crystal  space group  case  theory  remark  ionization potential [eV]  experiment
TiPt$_{2}$S$_{2}$Se$_{4}$  -  ultrathin sheet  DFT-PBEsol  doubtful  5.46  -
BiTeI  -  Si replacing Bi (SiBi) in a sheet, +0.75% in-plane biaxial strain, 25% Si doping  DFT-PBE  doubtful  5.15  -
1T-HfS$_{2}$  -  ultrathin sheet, 1-layer slab  r2SCAN+rVV10  -  6.67  -
KNO$_{3}$-IV  -  (010) facet, d$_{slab}$ = 10.6 Å  PBE+D3(BJ)  -  6.06  -
Sc2InN3  Immm  (001) surface, 19.2 Å film  DFT-PBEsol  -  3.74  -
InP  -  (110) facet, d$_{slab}$ = 6.3 Å  HSE06@PBE  -  5.62  ionisation energy = 5.69 eV ((110) face, photoelectric threshold)
Ga2Te5  I4/m  (100) surface, 7.9 Å film  DFT-r2SCAN  -  5.59  -
Ge$_{2}$NI  Pmn2$_{1}$, orthorhombic  ultrathin sheet, 1-layer slab  rev-vdW-DF2  -  5.31  -
ordered Si$_{0.5}$Ge$_{0.5}$  Pmm2, orthorhombic  (010) facet, 21.8-Å-thick slab passivated with hydrogen  DFT-PBE  -  4.46  -
ordered CsBr$_{0.5}$Cl$_{0.5}$  R$\bar{3}$m, rhombohedral  (11$\bar{2}$0) facet, d$_{slab}$ = 10.0 Å  HSE06@PBE  -  6.23  -
SnO  Pmn21  sheet, 3 layers  SCAN  -  5.29  SnO (P4/nmm): ionisation energy = 4.65 eV (film, p-type, measured in air, photoelectron spectroscopy in air)
LaY$_{2}$LuO$_{6}$  P3m1, trigonal  (11$\bar{2}$0) facet, d$_{slab}$ = 7.4 Å  DFT-r2SCAN  -  4.38  -
β-Ga$_{2}$O$_{3}$  C2/m, monoclinic  (100) facet, d$_{slab}$ = 11.9 Å  PBE+D4  -  7.02  -
orthorhombic GeSe  -  ultrathin sheet, 2-layer stack  rev-vdW-DF2  -  4.70  GeSe (orthorhombic layered, Pnma): ionisation energy = 5.48 eV (XPS)
Pt4SeS7  -  neutral Se-on-S antisite (site 3 of 3) in a sheet, 36-atom cell  DFT-PBE  doubtful  6.27  -
ordered Ga$_{0.5}$Al$_{0.5}$N  P3m1, trigonal  (11$\bar{2}$0) facet, d$_{slab}$ = 9.5 Å  HSE06@PBE  -  6.71  -